Calculated properties

[r2SCAN] Mg₄MnS₅ (I4/mmm, tetragonal): shear elastic modulus = 55 GPa, Young's modulus = 135 GPa
[derived from G0W0@HSE06] Rb₂Sr₂NF₃ (R3̄m, rhombohedral), start: HSE06: G0W0 correction to the HSE06 band gap = 1.12 eV
[PBE] MoBe₃ (R3̄m, rhombohedral): E_form = 0.0 eV atom⁻¹
[HSE06] TeSe₂ (P3̄m1, trigonal): calculated VBM–CBM gap = 0.3 eV
[r2SCAN] LaLu₂Y₂S₅ (I4/mmm, tetragonal): E_form = -2.2 eV atom⁻¹
[vdW-DF-cx] ZnPdO₃ (R3̄, rhombohedral): volume = 11 A^3/atom
[r²SCAN+U+rVV10] NiVOF₅ (P1̄, triclinic): density = 4.00 g/cm^3, decomposition energy (negative if stable) = -11 meV/atom
[r²SCAN+U] HgFe₂NbO₆ (Immm, orthorhombic): density = 4.38 g/cm^3, decomposition energy (negative if stable) = 79 meV/atom
[PBE] SrPtCd (Pnma): calculated VBM–CBM gap = 0.0 eV
[r²SCAN+rVV10] CsGeI₃ (R3m, rhombohedral): density = 4.63 g/cm^3, decomposition energy (negative if stable) = -14 meV/atom, cohesive energy of the solid = 2.77 eV atom⁻¹
[vdW-DF3-opt2] LaHBr (R3̄m, rhombohedral): E_form = -1.3 eV atom⁻¹
[PBE] CsCu₂I₃ (Cmcm, orthorhombic): total magnetic moment per atom = 0.0 μB per atom
[G0W0@r²SCAN] orthorhombic-II ZrO₂, start: r²SCAN: G0W0-corrected r2SCAN minimum direct band gap = 4.65 eV, minimum direct gap minus fundamental gap from G0W0 on top of r2SCAN = 0.00 eV; vs measured: ZrO2 (monoclinic, P21/c): smallest direct gap 5.3 eV (electron energy loss spectroscopy)
[r²SCAN+U+rVV10] LuFe₂O₄ (P2/m, monoclinic): density = 6.82 g/cm^3, decomposition energy (negative if stable) = 38 meV/atom
[r2SCAN] SrAg₃O₄ (Pm3̄n, cubic): density = 7.08 g/cm^3, decomposition energy (negative if stable) = -12 meV/atom, DOS at the Fermi level = 0.37 per eV per atom
[r²SCAN with independent particles and HSE06's gap, at long wavelengths] MoSCl (P-1), gap: HSE06, wavelength: 589, thickness: 500: long-wavelength refractive index (IPA) = 3.14, static birefringence Δn (IPA) = 1.039